| Crystal | Symmetry | Theory | Result | observed |
|---|---|---|---|---|
| Cu2O(SO4) | C2/m | r2SCAN0 | spin moment of Cu 0.79 μB | ordered moment = 0.86 μB (monoclinic dolerophanite, for Cu, 1.5 K, neutron powder diffraction) |
| blue vitriol (CuSO4·5H2O) | - | r2SCAN+D3 | spin moment of Cu 0.77 μB | - |
| inverse spinel CuFe2O4 | Imma | BLYP | spin moment of Cu 0.46 μB; spin moment of Fe 3.47 μB | - |
| orthorhombic copper sulphate (CuSO4) | Pnma, no. 62 | r2SCAN | spin moment of Cu 0.71 μB | ordered moment = 0.8 μB (CuSO4 type, for Cu, neutron diffraction) |
| tetragonal Cu3Ba2O4Cl2 | I4/mmm, no. 139 | BEEF-vdW | spin moment of Cu 0.46 μB | ordered moment = 0.58 μB (for Cu, 5 K, neutron powder diffraction) |
| trippkeite (copper(II) metaarsenite) | - | r2SCANh | spin moment of Cu 0.74 μB | - |
| paramelaconite (Cu4O3) | - | HSEsol | spin moment of Cu 0.69 μB | ordered moment = 0.46 μB (for Cu, on Cu²⁺, the only magnetic site, by neutron diffraction, on a natural single crystal) |
| copper metaborate CuB2O4 | - | PBEsol | spin moment of Cu 0.63 μB | - |